DFT results

hexagonal LuHgSn (space group P-62m, No. 189)
functional: r²SCAN
ρ<sub>calc</sub>: 11.13 g cm⁻³
E<sub>compound</sub> − E<sub>competing</sub> phases: 138 meV atom⁻¹
cohesion energy: 3.01 eV per atom
DOS at the Fermi level: 0.68 per eV per atom

monoclinic PdF<sub>2</sub> (space group P2<sub>1</sub>/c, No. 14)
functional: r²SCAN
largest atom-resolved magnetic moment: 1.35 μB
saturation magnetisation μ_0M_s: 0.00 T
ferromagnetic stabilization energy relative to the lowest competing magnetic order: -100 meV per magnetic atom

wolframite-type MnMoO<sub>4</sub>
functional: r²SCAN
V/N: 11.2 Å3/atom
experiment: MnMoO4 (C2/m): volume 14.23 Å³/atom (diffraction)

Mg3BaKAs3 (space group P4/nmm, no. 129)
functional: r2SCAN+rVV10
E<sub>f</sub>: -1.01 eV per atom

hexagonal SrBeSi<sub>2</sub>N<sub>4</sub> (space group P-62c, No. 190)
functional: G0W0 from r2SCAN
calculated direct–fundamental quasiparticle gap difference (G₀W₀, electron–hole interaction neglected): 0.00 eV

Mn3Cr2S6 (space group C2/m)
functional: r2SCAN+rVV10
ρ<sub>calc</sub>: 4.05 g cm⁻³
E<sub>compound</sub> − E<sub>competing</sub> phases: 59 meV atom⁻¹
cohesion energy: 4.35 eV per atom

PbMn3O6 (space group R3)
functional: r²SCAN
largest atom-resolved magnetic moment: 3.95 μB
saturation magnetisation μ_0M_s: 0.51 T
ferromagnetic stabilization energy relative to the lowest competing magnetic order: -52 meV per magnetic atom

orthorhombic K<sub>2</sub>SrI<sub>4</sub> (space group Imma, No. 74)
functional: r2SCAN+rVV10
V/N: 49.7 Å3/atom

orthorhombic Fe<sub>2</sub>IrO<sub>6</sub> (space group Pnn2, No. 34)
functional: r2SCAN+U
largest atom-resolved magnetic moment: 3.87 μB
saturation magnetisation μ_0M_s: 0.00 T
ferromagnetic stabilization energy relative to the lowest competing magnetic order: -1 meV per magnetic atom

cubic IrBe (space group P2<sub>1</sub>3, No. 198)
functional: PBE
bulk modulus B<sub>0</sub>: 236 GPa

Hg2SnSe4 (space group Pc)
functional: r2SCAN+rVV10
E<sub>f</sub>: -0.32 eV per atom

orthorhombic K<sub>3</sub>I<sub>3</sub>F<sub>10</sub> (space group Cmmm, No. 65)
functional: PBE
calculated direct gap E<sub>g</sub>^dir: 2.61 eV